ZrAsS (No. 71) by DFT-HSE06 -> average DOS within approximately ±0.2 eV of the Fermi level 0.157 states/eV per atom
Pd2Cu(001) surface (No. 139), 11.0 Å slab by r2SCAN+SOC (remark: doubtful) -> average DOS within approximately ±0.2 eV of the Fermi level 1.086 states/eV per atom
dihafnium nitride(010) surface (No. 58), 13.6 Å slab by optB88-vdW -> average DOS within approximately ±0.2 eV of the Fermi level 0.660 states/eV per atom
BaPt3 (No. 166) by DFT-r2SCAN -> average DOS within approximately ±0.2 eV of the Fermi level 0.503 states/eV per atom
RuFeSi(100) surface (No. 63), 5.7 Å slab by DFT (LDA) -> average DOS within approximately ±0.2 eV of the Fermi level 1.033 states/eV per atom, spin polarization near EF -35.94 %, maximum site-projected spin moment 2.376 μ_B
Mg3RhCu2(110) surface (No. 123), 11.1 Å slab by v2-sregTM (remark: doubtful) -> average DOS within approximately ±0.2 eV of the Fermi level 0.482 states/eV per atom
Au8In(100) surface (No. 12), 12.9 Å slab by DFT-PBEsol (remark: doubtful) -> average DOS within approximately ±0.2 eV of the Fermi level 0.328 states/eV per atom
Hf2NbAl (No. 63) by WC -> average DOS within approximately ±0.2 eV of the Fermi level 0.819 states/eV per atom
LaIr(10-10) surface (No. 194), 15.4 Å slab by DFT-r2SCAN -> average DOS within approximately ±0.2 eV of the Fermi level 0.472 states/eV per atom
beta-USi2 (P6/mmm), (11-20) surface, 8.0 Å film by DFT-PBEsol -> average DOS within approximately ±0.2 eV of the Fermi level 2.098 states/eV per atom, spin polarization near EF 55.97 %, maximum site-projected spin moment 1.611 μ_B
NbWSnS6 (No. 8) by vdW-DF3-opt2 -> average DOS within approximately ±0.2 eV of the Fermi level 0.385 states/eV per atom
Sc5SnTe5(100) surface (No. 12), 12.2 Å slab by DFT-HSE06 -> average DOS within approximately ±0.2 eV of the Fermi level 0.321 states/eV per atom
TaNi4Ga (No. 12) by DFT-PBEsol -> average DOS within approximately ±0.2 eV of the Fermi level 0.517 states/eV per atom, Voigt–Reuss–Hill shear modulus 78.24 GPa, VRH Young's modulus 209.5 GPa, polycrystalline Poisson's ratio ν (Hill average) 0.339, longitudinal sound speed in the polycrystalline material 5.352 km s⁻¹, S-wave velocity of the polycrystalline material 2.642 km s⁻¹
ScAuIn (P63/mmc) by DFT-r2SCAN -> average DOS within approximately ±0.2 eV of the Fermi level 0.467 states/eV per atom
Ta2Co2Al (P4/mbm), (100) surface, 6.8 Å film by DFT-r2SCAN -> average DOS within approximately ±0.2 eV of the Fermi level 0.735 states/eV per atom
ZrCoPt2, (100) slab, ~8 Å slab cut parallel to {110} of the tetragonal parent structure, with Ir occupying the outermost Co sites by BEEF-vdW -> average DOS within approximately ±0.2 eV of the Fermi level 0.803 states/eV per atom, spin polarization near EF -21.51 %, maximum site-projected spin moment 1.322 μ_B
SrCa3Rh(001) surface (No. 2), 21.1 Å slab by DFT-HSE06 -> average DOS within approximately ±0.2 eV of the Fermi level 0.552 states/eV per atom
Au4CuGa(010) surface (No. 65), 10.9 Å slab by r2SCAN+rVV10 -> average DOS within approximately ±0.2 eV of the Fermi level 0.315 states/eV per atom
U2PN2 (No. 164) by PBEsol+SOC -> average DOS within approximately ±0.2 eV of the Fermi level 2.199 states/eV per atom, maximum site-projected spin moment 0.393 μ_B, maximum absolute local orbital moment 0.590 μ_B; vs experiment: ordered moment 1.7 μB (for U, 4 K, neutron diffraction)
Au3Ag3Ga(0001) surface (No. 176), 11.8 Å slab by DFT-r2SCAN -> average DOS within approximately ±0.2 eV of the Fermi level 0.311 states/eV per atom
Co4Pt(110) surface (No. 87), 4.0 Å slab by PBEsol+SOC -> average DOS within approximately ±0.2 eV of the Fermi level 1.420 states/eV per atom, maximum site-projected spin moment 1.960 μ_B, maximum absolute local orbital moment 0.099 μ_B
CuIn (I4/m), (100) surface, 14.1 Å film by DFT-HSE06 -> average DOS within approximately ±0.2 eV of the Fermi level 0.332 states/eV per atom
TaRh2Ga (P4/mmm), (110) surface, 4.1 Å film by DFT-PBEsol -> average DOS within approximately ±0.2 eV of the Fermi level 0.699 states/eV per atom
BaAu3Ge(100) surface (No. 107), 7.1 Å slab by DFT-HSE06 -> average DOS within approximately ±0.2 eV of the Fermi level 0.355 states/eV per atom
Hf5MoFe4 (P4/mmm) by DFT-r2SCAN -> average DOS within approximately ±0.2 eV of the Fermi level 0.433 states/eV per atom
CoTi2Si2(100) surface (No. 127), 5.9 Å slab by HSEsol -> average DOS within approximately ±0.2 eV of the Fermi level 0.561 states/eV per atom
tin ditelluride (No. 166), nanosheet, 2-layer by rev-vdW-DF2 -> average DOS within approximately ±0.2 eV of the Fermi level 0.607 states/eV per atom
NiAl2, (100) film, about 13 Å thick ({111} on the underlying cubic axes), with In for the outermost Al by DFT (LDA) (remark: doubtful: the cells may differ in a second way, such as a distortion that only some of them made, so their differences needn't come from the stated change) -> average DOS within approximately ±0.2 eV of the Fermi level 0.462 states/eV per atom
IrIn2O6(001) surface (No. 136), 14.7 Å slab by DFT (LDA) -> average DOS within approximately ±0.2 eV of the Fermi level 0.679 states/eV per atom, maximum site-projected spin moment 0.001 μ_B
NbRh(010) surface (No. 11), 6.8 Å slab by DFT-PBEsol -> average DOS within approximately ±0.2 eV of the Fermi level 1.310 states/eV per atom
Nb3Ru, (010) slab, film thickness ~9 Å, {110}-oriented with respect to the parent cubic axes, Mo in place of the outermost Nb by DFT-HSE06 (remark: doubtful) -> average DOS within approximately ±0.2 eV of the Fermi level 0.762 states/eV per atom
Pt2Zn4AlSi(11-20) surface (No. 187), 4.2 Å slab by DFT-HSE06 -> average DOS within approximately ±0.2 eV of the Fermi level 0.347 states/eV per atom